Calculations on a neutral B$_\text{i}$ center in Al$_{6}$CuTi [P4/mmm] (32-atom cell, from the pure elements) with PBEsol yield a defect formation energy of 0.68 eV. With r2SCAN+SOC, we obtain for Ca$_{2}$In$_{9}$La [P4/mmm] a density of states within about 0.4 eV of the Fermi level of 0.473 states/eV per atom. With r2SCAN, we obtain for a neutral C$_\text{i}$ center in CCrN$_{4}$Ti$_{4}$ [R3m] (40-atom cell, from the pure elements) a defect formation energy of 5.59 eV. With r2SCAN+SOC, we obtain for CuPdTa$_{10}$ [P$\bar{1}$] a volume of 17.3 Å³ per atom. With r2SCAN, we obtain for Mn substituting for P in Mg2PN3 [Cmc21] (1 in 6) a calculated widest gap near the Fermi level of 1.459 eV and a calculated gap between filled and empty levels of 1.459 eV. Experimentally, undoped Mg2PN3 (Cmc21) has a band gap of 5.0 eV (powder, diffuse reflectance). Calculations on a neutral Sn interstitial in Zn2SnSe4 [P-42m] (28-atom cell, from the pure elements) with HSE06 (remark: doubtful: it includes the strain energy of another functional's geometry) yield a defect formation energy of 2.47 eV. Calculations on ordered Al$_{0.75}$In$_{0.25}$Se [Cm] with rev-vdW-DF2 yield a shear modulus (Hill average) of 17.05 GPa, a Young's modulus (Hill average) of 42.65 GPa, a highest zone-centre vibration of the computed cell of 423.3 cm⁻¹, an energy of mixing from InSe and AlSe in the R3m structure of 4.742 meV/atom and a Poisson's ratio (Hill average) of 0.251. With HSE06, we obtain for Ni$_{2}$YZn$_{4}$ (101) [I4/mmm] (11.7 Å film) (remark: doubtful: it includes the strain energy of another functional's geometry) a surface energy of 1.48 J/m². Calculations on AlPdRhZn (110) [P4mm] (10.7 Å film) with BEEF-vdW yield a work function of 4.98 eV. Calculations on ordered NbAs$_{0.25}$P$_{0.75}$ [Cm] with HSE03 yield a density of states within about 0.4 eV of the Fermi level of 0.178 states/eV per atom. Calculations on an In$_\text{Pb}$ center (site 3 of 8) in ordered PbS$_{0.625}$Se$_{0.375}$ [P1] (1 in 16) with PBEsol yield a lattice constant a of 4.219 Å, a lattice constant b of 9.424 Å, a lattice constant c of 11.12 Å and a change in volume per atom of -1.293 %. With HSE06, we obtain for a (10-10) film of YbZnPb (about 8 Å thick, with Cd for the outermost Zn) a work function of 4.28 eV. With PBEsol, we obtain for a neutral B interstitial in Ba2MoO4 [I4/mmm] (35-atom cell, from the pure elements) a defect formation energy of 6.69 eV. Calculations on Al$_{2}$FeMn [I$\bar{4}$m2] with LDA yield a density of states within about 0.2 eV of the Fermi level of 0.919 states/eV per atom, a mean Fermi velocity of 2.568 10⁵ m/s, a spin polarisation near the Fermi level of -32.10 % and a largest spin moment on one atom of 2.244 μB. Calculations on a Cu$_\text{Pt}$ center (site 2 of 2) in Ni3Ti-type Pt$_{3}$Ti (1 in 24) with r2SCAN yield a lattice constant a of 5.537 Å, a lattice constant c of 9.038 Å, a mean distance from the doped site to its 12 nearest neighbours of 2.749 Å and a change in volume per atom of -0.579 %. With HSE06, we obtain for Co$_{3}$Fe$_{2}$Ge (10$\bar{1}$0) [P$\bar{3}$m1] (3.4 Å film) a density of states within about 0.2 eV of the Fermi level of 0.248 states/eV per atom and a spin polarisation near the Fermi level of 14.60 %.